Task: estimate the HSE06 result for In<sub>3</sub>Al<sub>4</sub>As<sub>4</sub>Bi<sub>3</sub> in R3m (remark: doubtful: it includes the strain energy of another functional's geometry).
Answer: heat of formation -0.25 eV/atom

Task: estimate the HSE06+D3 result for CuSnO<sub>2</sub> in Imma (remark: not the ground state).
Answer: net magnetic moment μ 0.25 μB/atom

Task: estimate the PBEsol+D3(BJ) result for AlAsSiS in P3m1.
Answer: volume per atom 21.1 Å³/atom

Task: estimate the GFN1-xTB (tight binding) result for CoRu<sub>8</sub> in I4/mmm.
Answer: bulk modulus 217 GPa

Q: What does PET-OMAD-S (machine-learned potential) give for BaAu<sub>2</sub>P<sub>4</sub> in Fddd (at 6 GPa)?
A: The volume per atom is 19.7 Å³/atom.
In experiments on BaAu2P4 (Fddd) at ambient pressure, the volume is 22.54 Å³/atom (293 K, diffraction).

Q: What does DD-RSH-CAM give for C<sub>10</sub>H<sub>8</sub>Cl<sub>2</sub>F<sub>2</sub>N<sub>2</sub>Pt in P-1 (at 0.5 GPa)?
A: The calculated smallest valence-to-conduction band gap at the same k-point is 5.677 eV.

Task: estimate the PBEsol result for NbMo<sub>2</sub>CrN<sub>2</sub> in P4mm (+2% equibiaxial strain in (001)).
Answer: DOS within ~0.2 eV of E<sub>F</sub> 0.422 states/eV per atom, electron spin polarization in an energy window around E<sub>F</sub> 6.47 %, largest local spin magnetic moment μ<sub>spin</sub> 2.156 Bohr magnetons, magnetocrystalline anisotropy K per atom (K > 0 for an easy axis) 0.041 meV atom⁻¹, K<sub>u</sub> 0.548 MJ/m³ and orbital magnetic moment μ<sub>L</sub> of the most magnetic species -0.045 Bohr magnetons

Task: estimate the HISS result for AlGaP2Te4Se4 in P1 (+1% uniaxial strain along [100], other dimensions held).
Answer: calculated energy gap 1.78 eV

Task: estimate the HSE06 result for Cd<sub>4</sub>MgHgSe<sub>4</sub>Te<sub>2</sub> in Pmm2 (at 1.5 GPa).
Answer: calculated smallest valence-to-conduction band gap at the same k-point 1.197 eV

Q: What does PBEsol give for Bi-IV in Cmce (uniaxial [001] strain of +4.5%)?
A: The volume per atom is 31.2 Å³/atom.
As measured, unstrained Bi (R-3m) has a volume of 35.39 Å³/atom (diffraction).

Q: What does PBEsol+DMFT give for Fe2CoGe in F-43m (+2% biaxial strain in the (110) plane)?
A: The largest paramagnetic-state d-shell local moment at long times is 2.469 Bohr magnetons and the highest instantaneous on-site magnetic moment of the d electrons is 2.692 Bohr magnetons.

Q: What does LDA give for Y2H2FBr3 in P3m1 (on the lattice of Sc2H2FBr3)?
A: The calculated energy gap is 3.29 eV.